Computed values

PET-OMat-S (machine-learned potential) run on SiSn (space group Pm-3m) finished: atomic volume = 21.5 Å^3/atom
PBE run on Cu2AuAl (space group Fm-3m), at 7.5 GPa finished: atomic volume = 13.5 Å^3/atom
r2SCAN run on Ge2BiSb3Te8 (space group Cm), -3% uniaxial strain along [010] finished: atomic volume = 31.1 Å^3/atom
PBEsol run on ordered CdS0.5Te0.5 (space group P3m1), +1% uniaxial strain along [11-20] finished: atomic volume = 29.4 Å^3/atom
PET-OMat-S (machine-learned potential) run on ordered Mg0.75Zn0.25O (space group Pm-3m), +2% biaxial strain in the (001) plane finished: atomic volume = 10.0 Å^3/atom
PET-OMat-S (machine-learned potential) run on ScNi5 (space group P6/mmm) finished: atomic volume = 12.8 Å^3/atom; vs expt.: volume = 12.34 Å³/atom (diffraction)
PET-MAD-S 1.6 (machine-learned potential) run on Pt2Co2GeSi3 (space group Pm), +1.2% biaxial strain in the (001) plane finished: atomic volume = 13.8 Å^3/atom
bond-order (force field) run on ordered CdSe0.75Te0.25 (space group P3m1), -1.5% uniaxial strain along [0001] finished: atomic volume = 28.9 Å^3/atom
PBEsol run on HfZrTiS6 (space group P3m1) finished: atomic volume = 17.5 Å^3/atom
PBE run on GeHf3C3Sn (space group P3m1) finished: atomic volume = 18.2 Å^3/atom
PBEsol run on AgCuPdSn (space group R3m), at 6 GPa finished: atomic volume = 15.3 Å^3/atom
SevenNet-l3i5+D3(BJ) (machine-learned potential) run on beta-germanium nitride (space group P63/m), started as P63/m finished: atomic volume = 12.5 Å^3/atom
PBEsol run on CaNiCl5 (space group C2/c) finished: atomic volume = 22.2 Å^3/atom
LAK run on Cd3O2Se (space group P-3m1) finished: atomic volume = 16.9 Å^3/atom
PET-OMat-S+D3(BJ) (machine-learned potential) run on Bi3SbSTe5 (space group P1) finished: atomic volume = 32.0 Å^3/atom
MACE-MPA-0 (machine-learned potential) run on ordered NiGe0.5Si0.5 (space group Pmc21), +2.4% biaxial strain in the (001) plane finished: atomic volume = 13.2 Å^3/atom
PBE run on NbIrGe (space group Pnma), +0.75% biaxial strain in the (001) plane finished: atomic volume = 16.0 Å^3/atom; vs expt.: unstrained NbIrGe (Pnma): volume = 15.52 Å³/atom (diffraction)
PBEsol run on Nb2SiC (space group P4/mmm), +1% biaxial strain in the (001) plane finished: atomic volume = 14.1 Å^3/atom
MACE-MPA-0 (machine-learned potential) run on β-manganese dioxide, -1.2% biaxial strain in the (001) plane finished: atomic volume = 9.6 Å^3/atom; vs expt.: unstrained MnO2 (P42/mnm): volume = 9.24 Å³/atom (diffraction)
LDA run on LuN (space group Fm-3m), +0.8% biaxial strain in the (001) plane finished: atomic volume = 12.8 Å^3/atom; vs expt.: unstrained LuN (Fm-3m): volume = 13.53 Å³/atom (diffraction)
PBEsol run on AuGa3 (space group Pm-3n), at 10 GPa finished: atomic volume = 15.9 Å^3/atom
PBEsol run on NaAsTe2 (space group P4/mbm) finished: atomic volume = 26.5 Å^3/atom
optB88-vdW run on NbSn3S8 (space group Cmmm), at 1.5 GPa finished: atomic volume = 22.9 Å^3/atom
LDA run on fcc titanium finished: atomic volume = 16.0 Å^3/atom; vs expt.: Ti (P63/mmc): volume = 17.66 Å³/atom (diffraction)
PBEsol run on TaNbSb2 (space group Imm2), -1.6% biaxial strain in the (100) plane finished: atomic volume = 20.3 Å^3/atom
PBEsol run on rutile niobium dioxide, at 12 GPa finished: atomic volume = 11.1 Å^3/atom; vs expt.: NbO2 (I41/a) at ambient pressure: volume = 11.68 Å³/atom (diffraction)
SevenNet-l3i5 (machine-learned potential) run on Na2InSn (space group F-43m) finished: atomic volume = 27.3 Å^3/atom
vdW-DF2 run on Mo2Pt3Pd (space group Pmm2) finished: atomic volume = 16.7 Å^3/atom
PBEsol run on hexagonal Mg2Ni, -1% biaxial strain in the (11-20) plane finished: atomic volume = 16.4 Å^3/atom; vs expt.: unstrained Mg2Ni (P6222): volume = 17.25 Å³/atom (diffraction)
PBE run on NdCo4C (space group P6/mmm) finished: atomic volume = 12.5 Å^3/atom
PET-OMat-S (machine-learned potential) run on Ba3Pb2O7 (space group I4/mmm) finished: atomic volume = 17.6 Å^3/atom
SevenNet-l3i5 (machine-learned potential) run on Zn6SnO8 (space group Fm-3m) finished: atomic volume = 11.2 Å^3/atom